{"formula": "YAgCd2", "sg": "No. 63", "xc": "r²SCAN+rVV10", "shear modulus [GPa]": 25, "Young's modulus [GPa]": 67}
{"formula": "CuIn2AsTe2", "sg": "I-4m2", "case": "neutral Te vacancy", "xc": "r²SCAN+rVV10", "vacancy-induced change in total magnetic moment [Bohr magnetons]": 0.00}
{"formula": "La15ScSi24O72", "sg": "P1", "xc": "HSE06", "computed fundamental gap including spin–orbit effects [eV]": 6.13}
{"formula": "CaAu2Cd5", "sg": "No. 71", "xc": "r²SCAN", "average volume per atom [Å³ per atom]": 22}
{"formula": "Mg8Hg16Cd7GeS32(1 0 3) slab", "sg": "No. 121", "xc": "r²SCAN", "surface formation energy [J/m²]": 0.4}
{"formula": "tetragonal Ta5Si3(3 2 1) slab", "xc": "r²SCAN", "WF [eV]": 4.3}
{"formula": "Sr3Co(CN)3", "sg": "P63/m", "xc": "an optimally tuned hybrid (PBE-based)", "short-range HFX fraction αSR (tuned) [%]": 7.7, "Wannier spread Ω of the orbital used for tuning [Å²]": 3.88}
{"formula": "HgZn3O4", "sg": "Pmn21", "xc": "HSE06", "computed band gap [eV]": 1.3}
{"formula": "Gd2AgAl3", "sg": "No. 25", "xc": "r²SCAN", "K0 [GPa]": 75}
{"formula": "SrCo6O11", "sg": "P63/mmc", "xc": "r²SCAN", "average volume per atom [Å³ per atom]": 9}
{"formula": "Sr4CoO6", "sg": "No. 167", "xc": "r²SCAN+rVV10", "K0 [GPa]": 110}
{"formula": "MgSb2O6", "sg": "Pbcn", "xc": "r²SCAN", "K0 [GPa]": 144}
{"formula": "Ti4FeZn", "sg": "No. 123", "xc": "r²SCAN", "shear modulus [GPa]": 67, "Young's modulus [GPa]": 173}
{"formula": "CsGaS2-mC16", "sg": "C2/c", "xc": "r²SCAN", "net magnetic moment μ [Bohr magnetons per atom]": 0.0}
{"formula": "Zn4SeS3", "sg": "No. 160", "xc": "G0W0@r²SCAN", "computed G₀W₀ gap [eV]": 3.15}
{"formula": "Co2VSe3", "sg": "No. 11", "xc": "r²SCAN", "remark": "the magnetic order is undecided", "net magnetic moment μ [Bohr magnetons per atom]": 0.0}
{"formula": "Sc2HfO5", "sg": "Cmc21", "xc": "HSE06", "computed band gap [eV]": 6.5}
{"formula": "Na2Ti2Sb2O", "sg": "No. 139", "xc": "r²SCAN+rVV10", "average volume per atom [Å³ per atom]": 20, "observed": "volume 20.40 Å³/atom (diffraction)"}
{"formula": "B20 RhGe", "sg": "No. 198", "xc": "r²SCAN", "mean specific surface energy of the Wulff polyhedron [J/m²]": 1.25, "flatness of the equilibrium crystal habit": 1, "elongation ratio of the Wulff shape": 1, "sphericity Ψ of the equilibrium particle shape": 0.95, "formation energy E_f of 5 nm NPs [eV per atom]": -0.347}
{"formula": "Li2NiSiO4", "sg": "No. 31", "xc": "r²SCAN+U", "computed smallest direct band-gap energy Eg,dir [eV]": 3.66}
{"formula": "Ag2Al2Se3S", "sg": "C2", "case": "Pd on Al's site", "xc": "r²SCAN, against HSE06's band edges", "depth of the donor charge transition level from the CBM [eV]": 1.98, "EA − EV [eV]": 1.23, "energy separation between the deepest defect level and the nearest band edge [eV]": 1.23}
{"formula": "Mg3CdTe4", "sg": "No. 115", "xc": "r²SCAN+rVV10", "calculated density [g cm⁻³]": 4.29, "E_compound − E_competing phases [meV atom⁻¹]": 2, "cohesive energy (E_coh) [eV per atom]": 3.00}
{"formula": "defect chalcopyrite HgGa2S4", "xc": "DD-r²SCANH with spin-orbit coupling", "computed band gap [eV]": 3.0, "observed": "band gap 2.84 eV (300 K, same data interpreted as direct gap, unpolarized, optical measurements)"}
{"formula": "Fe8Ga", "sg": "No. 139", "xc": "r²SCAN", "mean E_vac for a set of vacancies [eV]": 1.55}
{"formula": "LuCuS2", "sg": "No. 62", "xc": "HSE06", "computed band gap [eV]": 2.7}
{"formula": "chalcopyrite Ga2AsP(0 0 1) slab", "xc": "r²SCAN+rVV10", "surface formation energy [J/m²]": 1.2}
{"formula": "PtSi64(12-32) slab", "sg": "No. 166", "xc": "r²SCAN", "WF [eV]": 5.0}
{"formula": "Li2CaO2", "sg": "P-3m1", "case": "(10-11) surface", "xc": "r²SCAN", "surface formation energy [J/m²]": 0.7}
{"formula": "Te2SO7", "sg": "No. 31", "xc": "the study of doping limits (r²SCAN+rVV10, against HSE06's band edges)", "E_pin(p-type) − E_VBM [eV]": 0.98}
{"formula": "Ba2Nd2Fe4O11", "sg": "No. 65", "xc": "HSE06", "formation enthalpy [eV per atom]": -2.5}
{"formula": "Sr2PdCu", "sg": "P63/mmc", "xc": "r²SCAN+rVV10", "K0 [GPa]": 28}
{"formula": "La2Sc2O5", "sg": "Imma", "case": "(101) surface", "xc": "r²SCAN", "surface formation energy [J/m²]": 1.1}